How well do first-principles methods describe hexagonal WC?

C11. Measurements give 720 GPa (single crystal). Calculations give 726 GPa with vdW-DF-cx, 692.2 GPa with PET-OMat-S (machine-learned potential), 784 GPa with DFT-HSE06, 758 GPa with DFT (LDA), 794 GPa with PBE0, 736.9 GPa with DFT-PBEsol, 744 GPa with revPBE+D3, 700 GPa with DFT-PBE, 591.9 GPa with PET-MAD-S 1.6 (machine-learned potential), 681 GPa with RPBE, 711 GPa with rev-vdW-DF2, 674 GPa with rVV10, 737 GPa with DFT-r2SCAN and 308.2 GPa with CHGNet 0.3.0 (machine-learned potential).

Transverse speed of sound. Experiment gives 3980 m/s, or 3.98 km/s, 4.4 km/s (ceramic, 98.5% dense, sound velocity measurement) and 4.18 km/s (ultrasonic). Calculations give 4.31 km/s with SCAN, 4.649 km/s with HISS, 3.916 km/s with PET-MAD-S 1.6 (machine-learned potential), 4.33 km/s with PBE+D3, 4.35 km/s with DFT (LDA), 4.42 km/s with LAK, 4.52 km/s with DFT-HSE06, 4.31 km/s with vdW-DF-cx, 4.29 km/s with vdW-DF3-opt2, 4.27 km/s with DFT-PBE, 4.28 km/s with rev-vdW-DF2, 4.361 km/s with DFT-r2SCAN, 4.331 km/s with DFT-PBEsol and 4.29 km/s with optB86b-vdW.

Thermal expansion at 300 K. In the lab it is 5.2 10⁻⁶/K (hexagonal, 293 to 2073 K). Calculations give 3.6 10⁻⁶/K with DFT-r2SCAN, 3.419 10⁻⁶/K with DFT-PBEsol and 3.686 10⁻⁶/K with PET-OMAD-S (machine-learned potential).

Debye temperature. In the lab it is 621 K (calorimetric, per gram-atom basis, average or preferred value, low-temperature heat capacity). Calculations give 680 K with DFT-HSE06, 638 K with DFT-PBE, 655 K with AM05, 642 K with rev-vdW-DF2, 686 K with PBE0, 660 K with LAK, 653 K with B3LYP, 659 K with r2SCAN+rVV10, 650 K with SCAN, 655.1 K with DFT-PBEsol, 610.5 K with PET-OMAD-S (machine-learned potential), 660 K with r2SCAN+D3, 660 K with DFT (LDA) and 656.6 K with DFT-r2SCAN.

Longitudinal speed of sound. Measurements give 7.18 km/s (ceramic, 98.5% dense, sound velocity measurement), 7060 m/s, or 7.06 km/s (ceramic, hot-pressed armor-grade) and 6.89 km/s (ultrasonic). Calculations give 7.2 km/s with r2SCAN+D3, 7.11 km/s with PBE+D3, 7.195 km/s with DFT (LDA), 7.05 km/s with OFR2, 7.11 km/s with vdW-DF-cx, 7.553 km/s with HISS, 6.97 km/s with revPBE, 4.492 km/s with CHGNet 0.3.0 (machine-learned potential), 7.01 km/s with BEEF-vdW, 6.95 km/s with rVV10, 7.02 km/s with DFT-PBE, 7.141 km/s with DFT-PBEsol, 7.07 km/s with vdW-DF3-opt2 and 7.363 km/s with DFT-HSE06.

Shear modulus. Experiment gives 270 GPa (ceramic, typical value), 265 GPa and 274 GPa (δ-WC, hexagonal). Calculations give 297 GPa with DFT-r2SCAN, 274 GPa with RPBE, 255.9 GPa with MACE-MPA-0 (machine-learned potential), 301 GPa with LAK, 264.4 GPa with PET-OMat-S (machine-learned potential), 320 GPa with DFT-HSE06, 296 GPa with DFT-PBEsol, 253 GPa with BLYP, 304 GPa with DFT (LDA), 281 GPa with DFT-PBE, 299 GPa with AM05, 301 GPa with r2SCAN+rVV10, 339 GPa with HSE06+D3 and 326 GPa with PBE0.